DFT results

Formula, Space group, System, Functional, Remark, Result, measured
CuSeO₄, "Cmcm, #63", -, PBE, -, volume per atom 13 A^3/atom, -
B₄N₂AsP, "P1, #1", uniaxially strained by +1% along [001], GFN1-xTB (tight binding), -, N(E) within ~0.2 eV of EF 0.216 states/eV per atom; E(ε) − E(0) 0.579 meV per atom; σ_uniaxial (tensile > 0) 1.787 GPa, -
InCrV₂O₈, "C2/m, #12", -, PBE, -, magnetic moment 0.2 Bohr magnetons per atom, -
GeSn₂N₄, "I4̄2d, #122", at p = 8 GPa, LDA, -, theoretical lowest direct band-gap energy E_dir 1.243 eV, -
Nb₆Co₇ μ phase, -, -, LDA, -, N(E) within ~0.4 eV of EF 1.276 states/eV per atom; maximum atom-resolved spin moment 0.000 μ_B, -
Sc3In3GaN7, R3m, +1.5% biaxial strain in the (0001) plane, PBEsol, -, volume per atom 12 A^3/atom, -
In3AlAs4, Pmm2, -, HSE06+D3(BJ), -, theoretical lowest direct band-gap energy E_dir 0.683 eV, -
L12 Ag₃In, -, under biaxial strain of +1% in the (110) plane, revTPSS, -, volume per atom 18 A^3/atom, unstrained Ag3In (Pm-3m): volume = 17.79 Å³/atom (diffraction)
CsCl-type TlCl, -, -, LDA, -, polycrystalline shear wave velocity 1.350 km/s; elastic Debye temperature θD 153.0 K, "transverse speed of sound = 1.147 km/s (CsCl type, 300 K, Hill average from single-crystal constants, ultrasonic pulse), Debye temperature = 124 K"
Pt3CdSe4, -, "sheet, on the lattice of Pt3GeSe4", PBE, doubtful, conduction band minimum below the vacuum level 4.9 eV, -
Ti₄N₄SO, "Cm, #8", "[001], [010] shear strain component = +3.38%", PBE, doubtful, harmonic mean of the directional hole effective masses 3.304 m_e, -
Fe₂SSe, "P4/nmm, #129", under biaxial strain of -3% in the (001) plane, PW91, doubtful, theoretical band gap 0.0 eV, -
Ga₄TeSe₂S, "R3m, #160", -, LDA, -, harmonic mean of the directional hole effective masses 0.327 m_e; polycrystalline shear modulus in the Voigt-Reuss-Hill approximation 20.37 GPa; polycrystalline Young's modulus (Hill) 50.47 GPa; C11 100.6 GPa; C12 25.82 GPa, -
MgZnSi₂N₄, "Pc, #7", -, PBEsol, -, minimum first-shell coordination distance d_min of N 1.742 Å; largest N–ligand distance in the first coordination shell 1.771 Å, -
MoPBr, "P6̄m2, #187", -, r²SCAN+rVV10, -, N(E) within ~0.2 eV of EF 0.903 states/eV per atom, -
Fe₅Pd₄Pt, "P4/mmm, #123", -, PBEsol, -, volume per atom 13 A^3/atom, -